Computed values

compound  space group  system  functional  result  experiment
TiSe<sub>2</sub> (titanium diselenide)  Pbcn, No. 60  -  hybrid DFT (HSE06)  theoretical E<sub>g</sub>^dir 0.628 eV  TiSe2 (P-3c1): band gap = 0.15 eV (film, 1 layer, 10 K, ARPES)
BaSrBiF  P4/nmm, No. 129  -  hybrid DFT (HSE06)  theoretical E<sub>g</sub>^dir 1.334 eV; hole eff. mass (directional harmonic avg.) 0.629 m_e  -
AuGaS<sub>2</sub>  I-42d, No. 122  -  B1WC  theoretical E<sub>g</sub>^dir 0.926 eV  -
LiHfPtAl  F-43m  -  DFT (r2SCAN)  theoretical E<sub>g</sub>^dir 2.237 eV  -
MgCd<sub>4</sub>S<sub>5</sub>  R3m, No. 160  -  PBE0  theoretical E<sub>g</sub>^dir 3.024 eV; Voigt–Reuss–Hill shear modulus 19.18 GPa; Hill Young's modulus E<sub>H</sub> 51.98 GPa; stiffness matrix element C11 91.66 GPa; stiffness matrix element C12 46.91 GPa; stiffness matrix element C13 41.01 GPa  -
CdInAlTe4  I-4  on the lattice of ZnInAlTe4  HISS+SOC  theoretical E<sub>g</sub>^dir 2.135 eV  -
InGa<sub>2</sub>Al<sub>2</sub>As<sub>5</sub>  I-4m2, No. 119  -  revTPSS  theoretical E<sub>g</sub>^dir 0.814 eV  -
NaYIn<sub>2</sub>Br<sub>6</sub>  R3, No. 146  -  r2SCAN+rVV10  theoretical E<sub>g</sub>^dir 3.487 eV  -
K<sub>3</sub>AgO<sub>2</sub>  Ibam, No. 72  -  hybrid DFT (HSE06)  theoretical E<sub>g</sub>^dir 3.071 eV  -
Rb<sub>2</sub>HgGeSe<sub>4</sub>  I-42m, No. 121  under biaxial strain of -0.5% in the (100) plane  M06-SX  theoretical E<sub>g</sub>^dir 2.942 eV  -
bcc tellurium hexafluoride  Im-3m, No. 229  -  GLLB-SC  theoretical E<sub>g</sub>^dir 8.730 eV  -
ZrTe<sub>2</sub>S<sub>6</sub>  C2/m, No. 12  -  TASK  theoretical E<sub>g</sub>^dir 1.504 eV  -
SrCaAuSb  F-43m, No. 216  uniaxial strain ε = +0.75% along [100]  evGW0@r2SCAN  theoretical E<sub>g</sub>^dir 0.799 eV  -
In3Ga2P3As2  Imm2  -  GAM  theoretical E<sub>g</sub>^dir 0.355 eV  -
LiTiRhPb  F-43m, No. 216  uniaxial strain ε = +1% along [001]  WC  theoretical E<sub>g</sub>^dir 1.345 eV  -
SrO<sub>2</sub> (strontium peroxide)  Immm, No. 71  at 10 GPa  DD-r2SCANH  theoretical E<sub>g</sub>^dir 6.227 eV  -